Within N12, GaAlN2 (space group P4/mmm) (uniaxial strain ∥ [100]: +3%) is found to have an atomic volume of 8.8 A^3/atom. Within LDA, KNaMg2Bi2 (space group P4mm) is found to have an E_form of -0.49 eV per atom. Within MACE-MPA-0 (machine-learned potential), TiWN (space group P31m) is found to have an elastic stiffness coefficient c44 of 83.13 GPa, an isotropic Poisson ratio (VRH) of 0.324, a longitudinal wave velocity of the polycrystalline aggregate of 5.491 km s⁻¹, a transverse elastic wave velocity in the polycrystal of 2.803 km s⁻¹ and a Debye temperature derived from elastic moduli of 406.2 K. gamma-Ge3N4 (space group Fd-3m) (-1% uniaxial strain along [001]) was studied in HSE06, where its lowest Γ-point phonon frequency excluding acoustic modes (imaginary reported as negative) equals 152.9 cm^-1. CuGePSe (space group R3m) was studied in HSEsol, where its atomic volume equals 19.8 A^3/atom. Within r2SCAN, YNiB2 (space group Amm2) (in the unit cell of YNiC2) (remark: without LO-TO splitting) is found to have a highest-frequency Γ mode without LO–TO splitting of 1147 cm^-1. Within r2SCAN, B1 cadmium sulfide (-1% (110) biaxial strain) is found to have an atomic volume of 20.0 A^3/atom. As measured, unstrained CdS (F-43m) has a volume of 24.81 Å³/atom (diffraction). TaZrC (space group P3m1) was studied in PET-OMAD-S (machine-learned potential) (remark: doubtful: the cell is unstable against strain in DFT), where its bulk modulus equals 162 GPa. hexagonal divanadium nitride was studied in PBEsol, where its atomic volume equals 10.2 A^3/atom. Within LDA, galena (lead sulfide) (space group Fm-3m) (remark: without LO-TO splitting) is found to have a highest-frequency Γ mode without LO–TO splitting of 77 cm^-1. Experiment gives it a highest zone-centre phonon of 65 cm⁻¹ (at 300 K). Within r2SCAN, LaIr3Cu2 (space group P6/mmm) is found to have a room-temperature resistivity of 42.7 μΩ-cm. Within r2SCAN, Nb2W3C2N3 (space group P-6m2) is found to have a lattice parameter a of 2.928 Å, a cell length c of 14.29 Å, a density ρ of 12.57 g/cm³ and a mean distance to the closest neighbouring atom of 2.180 Å. Sr2Zn3Ge (space group Pmm2) was studied in r2SCAN, where its density of states within about 0.2 eV of the Fermi energy equals 0.475 states/eV per atom, its polarization-averaged intraband plasma energy equals 4.000 eV and its ρ0λ averaged over transport directions equals 19.25 10⁻¹⁶ Ω m². ZrTiN2 (space group R-3m) was studied in HSE06 (remark: doubtful: it includes the strain energy of another functional's geometry), where its E_form equals -1.79 eV per atom. Ca2Mg3La (space group P4/mmm) was studied in r2SCAN, where its ρλ along the c-axis equals 27.33 10⁻¹⁶ Ω m². Within HISS, MgHg3ZnTe5 (space group R3m) is found to have a calculated VBM–CBM gap of 0.91 eV.